Simulation summary

Task: estimate the PBEsol result for ZrCuAl2 in P4/nmm.
Answer: lowest zone-center optical phonon frequency (negative if imaginary) 125.3 1/cm

Q: What does PBEsol give for HfZrC2 in P4/mmm (-1.2% uniaxial strain along [001])?
A: The cell length a is 3.287 Å, the unit-cell parameter c is 4.583 Å, the calculated density is 9.853 g cm⁻³, the mean nearest-neighbour distance is 2.291 Å, the minimum first-shell distance around Zr is 2.291 Å and the longest Zr–neighbour distance in the first coordination sphere is 2.324 Å.

Task: estimate the r2SCAN result for NiRu in P4/mmm (on the lattice of NiFe).
Answer: net magnetization 0.00 μB per atom

Task: estimate the PBE result for RuCuAl4 in P4/mmm (+0.75% biaxial strain in the (110) plane).
Answer: electronic density of states near the Fermi level (within about 0.2 eV) 0.350 states/eV per atom, E_strained − E_unstrained 1.123 meV per atom and average in-plane stress (tensile positive) 1.430 GPa

Q: What does PBEsol give for Na2SnPbI6 in P4/mmm?
A: The hole effective mass (harmonic mean over directions) is 0.052 m_0.

Task: estimate the AM05 result for Zr2GeSiO8 in I-4.
Answer: volume 10.2 A^3/atom

Task: estimate the PET-OMat-S (machine-learned potential) result for Ta2WRu in P4/mmm (+3% uniaxial strain along [110], other dimensions held).
Answer: lowest zone-center optical phonon frequency (negative if imaginary) 91.62 1/cm

Q: What does PBE give for InAlAsSb in Pmm2?
A: The lowest zone-center optical phonon frequency (negative if imaginary) is 56.93 1/cm.

Q: What does PBE give for Li4CuCoO4 in P2/m (-0.5% biaxial strain in the (001) plane)?
A: The largest local magnetic moment (spin contribution) is 0.970 μ_B, the E_strained − E_unstrained is 0.462 meV per atom and the average in-plane stress (tensile positive) is -1.179 GPa.

Task: estimate the PBE result for LiGaSe2 in I-42d.
Answer: electron effective mass 0.24 m_0

Q: What does rigid-ion Morse (force field) give for Ca2SnZrO6 in Fm-3m (at 5 GPa)?
A: The volume is 13.1 A^3/atom.

Task: estimate the Tersoff (force field) result for Ge3Si in R3m.
Answer: volume 21.9 A^3/atom

Task: estimate the HSE06@PBE result for Cd2SSe in P3m1.
Answer: calculated electronic band gap 1.46 eV

Task: estimate the PBE result for NaLaZr2O6 in I-42m (+1% biaxial strain in the (001) plane).
Answer: (001) out-of-plane strain -0.584 %

Q: What does PBE give for Sb in Pm-3m?
A: The volume is 30.0 A^3/atom.
When it is measured, the volume is 31.55 Å³/atom (diffraction).

Q: What does r2SCAN give for Si3Sb4 in Fd-3m?
A: The electronic density of states near the Fermi level (within about 0.4 eV) is 0.577 states/eV per atom.

Q: What does r2SCAN give for a sheet of WNbS4?
A: The vacuum work function is 6.05 eV.

Task: estimate the PBE+D3(BJ) result for 1T-HfS2 (-1% biaxial strain in the (0001) plane).
Answer: E_strained − E_unstrained 2.815 meV per atom and average in-plane stress (tensile positive) -1.764 GPa

Q: What does HSE06 give for a sheet of Zr4N4Cl3Br?
A: The calculated lowest direct band-gap energy E_dir is 2.933 eV.

Q: What does revPBE give for AgAl in Fd-3m?
A: The calculated electronic band gap is 0.00 eV.

Q: What does PBEsol give for ZrRuN2 in P-6m2 (remark: doubtful)?
A: The average vF is 2.643 10⁵ m/s.

Task: estimate the PET-OMat-S+D3(BJ) (machine-learned potential) result for Cd5HgS6 in Cm (+1% biaxial strain in the (001) plane).
Answer: E_strained − E_unstrained 1.470 meV per atom and average in-plane stress (tensile positive) 0.929 GPa

Q: What does WC give for CdCuO2 in R3m?
A: The volume is 13.5 A^3/atom.

Q: What does PBE+D3(BJ) give for Zr2S3Te in P3m1?
A: The volume is 23.7 A^3/atom.

Task: estimate the HSE06@PBE result for high quartz (SiO2) (+1% uniaxial strain along [0001]).
Answer: calculated electronic band gap 7.51 eV
Experimentally, unstrained SiO2 (quartz, P3121) has a band gap of 9.0 eV (approximate).

Task: estimate the r2SCAN result for Sr2MnB6O12 in R-3.
Answer: largest local magnetic moment (spin contribution) 4.590 μ_B

Q: What does LDA give for HfSSe in P3m1?
A: The calculated lowest direct band-gap energy E_dir is 1.406 eV.

Task: estimate the PBEsol result for FeF2 in P42/mnm (-2% uniaxial strain along [110]) (remark: not the ground state).
Answer: volume 11.7 A^3/atom
As measured, unstrained FeF2 (P42/mnm) has a volume of 12.17 Å³/atom (diffraction).

Q: What does RPBE give for Hf3Ti5N8 in P2/m?
A: The electronic density of states near the Fermi level (within about 0.4 eV) is 0.397 states/eV per atom.

Q: What does PBEsol+D3 give for Cd5S2Se2Te in I-4m2?
A: The stiffness matrix element C13 is 60.06 GPa, the stiffness matrix element C33 is 69.15 GPa and the stiffness matrix element C44 is 19.32 GPa.

Q: What does PBE+U give for GdPt2In7 in I4/mmm?
A: The net magnetization is 0.71 μB per atom.

Q: What does rVV10 give for MoWTe4 in C2/m (-1.5% uniaxial strain along [010])?
A: The cell length a is 29.24 Å, the unit-cell parameter b is 3.544 Å, the unit-cell parameter c is 6.254 Å, the calculated density is 8.290 g cm⁻³, the mean nearest-neighbour distance is 2.759 Å and the minimum first-shell distance around Mo is 2.757 Å.